Computed values

[DFT-r2SCAN] KLaO4Ru [No. 107], ε_biax = +1.5% in the (001) plane: density of states at the Fermi level = 0.637 states/eV per atom, energy relative to the unstrained cell = 6.044 meV/atom, mean in-plane stress, positive in tension = 4.407 GPa
[MACE-MPA-0 (machine-learned potential)] PbGeO2 [P4/nmm] (remark: doubtful: it includes the strain energy of another functional's geometry): energy of formation = -1.14 eV per atom
[DFT-PBE] Li2PbMgP2O8 [P-3], -0.8% uniaxial strain along [11-20]: lattice constant a = 5.057 Å, lattice constant c = 7.079 Å, density = 4.635 g/cm³, mean distance to the nearest neighbour = 1.744 Å, shortest distance from Mg to its first shell of neighbours = 2.109 Å, longest distance from Mg to its first shell of neighbours = 2.127 Å
[DFT-PBEsol] S3SeZr2, isolated sheet: mean distance to the nearest neighbour = 2.564 Å, height between the outermost atoms = 3.067 Å, lattice constant a = 3.662 Å, lattice constant b = 6.332 Å, mean distance from the Zr site to its 6 nearest neighbours = 2.581 Å
[LAK] molybdenum dioxide [No. 225]: net moment = 0.67 μB per atom
[DFT-PBEsol] GaAl6Sb7 [R3m]: hole mass (harmonic mean over directions) = 0.123 m_e
[PW91] CrTiCO [Cm], on the lattice of CrTiCN: density of states within about 0.4 eV of the Fermi level = 0.555 states/eV per atom, largest spin moment on one atom = 1.627 μB
[WC] t-hafnium oxide, ε_biax = -1% in the (110) plane: theoretical smallest direct gap = 4.561 eV [measured: unstrained HfO2 (monoclinic, P21/c): smallest direct gap = 5.61 eV (powder, 300 K, diffuse reflectance)]
[DFT-PBEsol] Cu2P2Zr [No. 164], under uniaxial strain of +2.4% in the [0001] direction: lattice constant a = 3.746 Å, lattice constant c = 6.230 Å, density = 6.146 g/cm³, mean distance to the nearest neighbour = 2.351 Å, shortest distance from Cu to its first shell of neighbours = 2.270 Å, longest distance from Cu to its first shell of neighbours = 2.400 Å
[DFT-PBE] indium niobate [No. 50]: volume = 11.9 Å³ per atom [measured: InNbO4 (P2/c): volume = 11.96 Å³/atom (diffraction)]
[DFT-HSE06] TlGaAlSb3 [P3m1]: theoretical band gap = 0.00 eV
[rVV10] zinc oxide [No. 123], +2.4% biaxial strain in (001), no Poisson relaxation: mean distance to the nearest neighbour = 2.071 Å, shortest distance from Zn to its first shell of neighbours = 2.071 Å, longest distance from Zn to its first shell of neighbours = 2.071 Å